Within rVV10+SOC, NdHI2 (space group R3m, rhombohedral) (in the LaHI2 lattice) is found to have a highest spin magnetic moment among all atomic sites of 2.889 μ_B and a magnitude of the largest atomic orbital magnetic moment of 0.789 μ_B. Within BLYP, WUB4 (space group Cmmm, orthorhombic) (+2% (001) biaxial strain) (remark: doubtful) is found to have a highest spin magnetic moment among all atomic sites of 0.845 μ_B. Experimentally, unstrained Y2Ru2O7 (cubic pyrochlore, Fd-3m) has an ordered moment of 1.36 μB (for Ru, neutron powder diffraction). Within hybrid DFT (HSE06), yttrium ruthenate pyrochlore (-3% (001) biaxial strain) (remark: doubtful: the run may have ended in a false, metastable or unconverged electronic or spin state) is found to have a highest spin magnetic moment among all atomic sites of 0.075 μ_B. Within hybrid DFT (HSE06), Mo3InO9 (space group P6mm) (+1.2% uniaxial strain along [0001]) is found to have a highest spin magnetic moment among all atomic sites of 0.358 μ_B. Within r2SCAN+rVV10, VTa2S2Se4 (space group P3m1, trigonal) is found to have a highest spin magnetic moment among all atomic sites of 1.202 μ_B. Within DFT-LDA, ZrMnO3 (space group R3c, rhombohedral) (+0.75% (0001) biaxial strain) is found to have a highest spin magnetic moment among all atomic sites of 4.649 μ_B. CdMn3O4 (space group Pmmm, orthorhombic) was studied in hybrid DFT (HSE06) (remark: not the ground state), where its highest spin magnetic moment among all atomic sites equals 4.598 μ_B. As measured, unstrained RuLaBa2O6 (P-1) has an ordered moment of 1.96 μB (powder, for Ru, neutron diffraction). Within PBE0, RuLaBa2O6 (space group R-3, rhombohedral) (uniaxially strained by +3% along [0001]) is found to have a highest spin magnetic moment among all atomic sites of 1.681 μ_B.